Computed values

Q: What does rMS-RPBEl give for Pd₂CuSn₄ in R3̄m, no. 166 (+5.4% shear deformation between [0001] and [11̄00])?
A: The DOS near EF (about ±0.2 eV) is 0.363 states/eV per atom.

Task: estimate the DFT (PBEsol) result for TaP in I41md (-0.8% uniaxial strain along [110]).
Answer: calculated E_gap 0.00 eV
In experiments on unstrained TaP (I41md), the band gap is 0 eV (metallic, no gap).